Simulation summary

- trigonal Ta₄Mo₅ in P3̄m1, #164: hybrid DFT (HSE06) mean density of states in a window of roughly ±0.2 eV centred on E_F 0.497 states/eV per atom
- tetragonal ZnSnBi₂ in I4̄2d, #122, -1.5% uniaxial strain along [001]: DFT (r2SCAN) average lateral strain 0.546 %
- triclinic Ag₂Ge₂Si₂As₅P in P1, #1: hybrid DFT (HSE06) calculated bandgap 0.00 eV
- tetragonal Ca₃Zn₂Ga in P4/mmm, #123, -1% biaxial strain in the (100) plane: DFT-LDA calculated bandgap 0.00 eV
- AgLiCdO2 in P3m1: DFT (r2SCAN) ΔH_f -0.96 eV atom⁻¹
- monoclinic Ta₄NiIr₇ in C2/m, #12, -2% biaxial strain in the (001) plane: DFT (PBEsol) softest optical mode frequency at q = 0 (negative if unstable) 58.19 cm^-1
- rhombohedral In₂GaAl₂As₅ in R3m, #160, at 1 GPa: DFT (PBEsol) softest optical mode frequency at q = 0 (negative if unstable) 33.74 cm^-1
- rhombohedral MgCdZn₃S₅ in R3m, #160, -1% biaxial strain in the (0001) plane: DFT (r2SCAN) softest optical mode frequency at q = 0 (negative if unstable) 33.82 cm^-1, one-third of the trace of the high-frequency dielectric tensor 5.081, static refractive index n(0) averaged over directions 2.254, optical anisotropy Δn (n_e − n_o) 0.007
- face-centered cubic platinum: DFT-LDA volume 14.7 Å³ per atom; vs experiment: volume 15.09 Å³/atom (diffraction)
- tetragonal CuPS₃ in P4₂/mnm, #136, +3.6% uniaxial strain along [001], other dimensions held: r²SCAN+D4 calculated minimum vertical band gap 1.456 eV; vs experiment: unstrained CuPS3 (P42/mnm): band gap 2.2 eV (298 K, UV-vis diffuse reflectance)
- orthorhombic Pd₅PtAg₂ in Immm, #71: PET-MAD-S 1.6 (machine-learned potential) polycrystalline shear wave velocity 2.005 km/s, θ_D^el 269.6 K
- trigonal PbZnTe₂ in P3m1, #156: hybrid DFT (HSE06) (remark: doubtful: it includes the strain energy of another functional's geometry) ΔH_f -0.34 eV atom⁻¹
- rhombohedral CdPSe₃ in R3̄, #148: rVV10 (remark: without LO-TO splitting) highest optical phonon frequency at Γ 416 cm^-1
- trigonal B₄N₂PAs in P3m1, #156, +1.5% shear strain between [11-20] and [0001]: revTPSS mean density of states in a window of roughly ±0.2 eV centred on E_F 0.072 states/eV per atom
- hexagonal CaPtGe in P6₃/mmc, #194: MACE-MPA-0 (machine-learned potential) softest optical mode frequency at q = 0 (negative if unstable) 56.98 cm^-1
- rhombohedral YAuOS in R3̄m, #166: hybrid DFT (HSE06) (remark: doubtful) calculated minimum vertical band gap 0.607 eV